At the HSE06 level, O7Tc2Y2 (space group Fd-3m, #227) shows a computed smallest direct band-gap energy E_g,dir of 2.92 eV.

At the r2SCAN level, ScTi3Mn8 (space group R3m) shows an elastic shear modulus of 81 GPa and a Young's modulus of elasticity of 141 GPa.

According to PBEsol, Heusler Co2TiSn (space group Fm-3m) has a largest atomic magnetic moment of 1.03 Bohr magnetons, a magnetic polarization J of 0.43 T, a spin polarization ratio at the Fermi energy (absolute value) of 84 % and a magnetic energy difference ΔE = E_other − E_FM (lowest-energy other order) of 45 meV per magnetic atom. Measurements on it find an ordered moment of 1.03 μB (for Co, Moment per Co) and a saturation moment per atom of 0.4925 μB (L2_1 Heusler, 5 K, SQUID magnetometry).

According to r2SCAN+rVV10, Cu2HgRuSe4 (space group Pca21) has a computed energy gap of 0.00 eV.

According to r2SCAN, BaCrS3 (space group Immm) has a mass per unit volume of 3.64 g/cm^3, an energy above the lowest-energy combination of other phases of 190 meV/atom and a cohesive energy of the solid of 4.21 eV per atom.

According to HSE06, CaMnNbN3 (space group Cc) has an average altermagnetic spin splitting (HSE06) of 0.079 eV.

According to r2SCANh, hexagonal barium zirconium selenide (space group P63/mmc, #194) has a computed smallest direct band-gap energy E_g,dir of 0.24 eV, a mass per unit volume of 5.33 g/cm^3 and an energy above the lowest-energy combination of other phases of 71 meV/atom.

At the r2SCAN level, Mg3FeInN4 (space group P-1) shows a V/N of 12.2 Å3/atom.